Calculated properties

PET-OMat-S (machine-learned potential) run on monoclinic AuAlS₂ [No. 15] finished: G_Hill = 34.94 GPa, E_VRH = 90.25 GPa, ν (Hill average) = 0.292, polycrystalline longitudinal sound velocity = 4.393 km/s, transverse sound velocity vt of the polycrystalline aggregate = 2.382 km/s, θD from elastic constants = 294.4 K
r²SCAN run on orthorhombic TiWSi₂O₈ [No. 44] (remark: doubtful: the cell and its end members may not have kept one structure) finished: energy relative to the composition-weighted average of WSiO₄ and TiSiO₄ in their I41md forms = -24.82 meV per atom
PBE0 run on FeSi-type RuSi [P213], -3% biaxial strain in the (111) plane (remark: doubtful) finished: computed electronic band gap = 1.24 eV [expt.: unstrained RuSi (P213): band gap = 0.26 eV (electrical transport)]
PBEsol run on trigonal GeSi₂C₂Sn [No. 156] finished: bulk modulus B = 119 GPa